PtSnTe₃S in P3m1, trigonal, +1% strain along [11-20], no Poisson relaxation
functional: SCAN+rVV10
theoretical bandgap energy: 0.00 eV

VTlF₃ in Pm-3m, cubic
functional: DFT-HSE06
volume: 15.0 Å³/atom

InGaAlN₃ in Cm, monoclinic
functional: DFT-PBEsol
remark: doubtful
ε(0): 10.9

MgZrCo₄ in F-43m, cubic
functional: MS0
formation enthalpy: -0.35 eV/atom

In₄AlAs₂Sb₃ in Cm, monoclinic
functional: PBEsol+D3(BJ)
theoretical bandgap energy: 0.00 eV

Hf₈Rh₂AgAu in I4/mmm, tetragonal
functional: DFT-r2SCAN
cell length a: 4.574 Å
lattice parameter c: 22.39 Å
ρ_calc: 13.74 g/cm^3
avg. NN distance rNN: 2.901 Å
shortest center-to-vertex distance in the Ag coordination polyhedron: 2.983 Å
maximum distance from Ag to its first-shell neighbors: 3.235 Å

Na2SrSiO4 in I-42m
functional: DFT (LDA)
formation enthalpy: -2.83 eV/atom

cubic BAs, P = 3 GPa
functional: DFT-r2SCAN
theoretical minimum direct band gap: 3.460 eV
measured: BAs (zinc blende, F-43m) at ambient pressure: smallest direct gap = 4.12 eV (300 K, spectroscopic ellipsometry)

SrGe₂Te₃ in P-3m1, trigonal
functional: optB88-vdW
formation enthalpy: -0.63 eV/atom

CdHgSTe in Cm, +2.4% shear strain between [010] and [001]
functional: DFT-HSE06
theoretical minimum direct band gap: 0.636 eV
strain energy: 0.978 meV/atom
shear stress: 0.432 GPa

ZrRuPdSi₂ in I-4m2, tetragonal
functional: SevenNet-0 (machine-learned potential)
remark: without LO-TO splitting
ω_max(Γ): 482 1/cm

Mg2RuSn in P63/mmc
functional: DFT-HSE06
theoretical bandgap energy: 0.00 eV

Mg3BN3 in P4/mmm, +3.6% shear strain between [110] and [001]
functional: DFT-r2SCAN
lowest optical-branch frequency at the BZ center (negative for an imaginary mode): 155.3 1/cm
mean κ_lat (T = 300 K): 16.36 W/(m·K)
κL perpendicular to c at 300 K: 18.31 W/(m·K)
c-axis component of the lattice thermal conductivity tensor at 300 K: 12.46 W/(m·K)
directionally averaged lattice thermal conductivity at 300 K without isotope scattering: 16.88 W/(m·K)

Sr₂GeO₄ in I4/mmm, tetragonal, (001)-plane biaxial strain: -1%
functional: DFT-HSE06
theoretical bandgap energy: 4.70 eV

Pb₃MgS₂Se₂ in R-3m, rhombohedral, lattice parameters set to Pb₃CdS₂Se₂ values
functional: TASK
theoretical bandgap energy: 1.41 eV

Ca₂Co₂AgAuGe₄ in C222, orthorhombic
functional: DFT-r2SCAN
remark: not the ground state
mean density of states in a window of roughly ±0.4 eV centred on EF: 0.425 states/eV per atom
spin polarisation of the electronic states near the Fermi level: -15.13 %
maximum local spin moment: 1.707 μB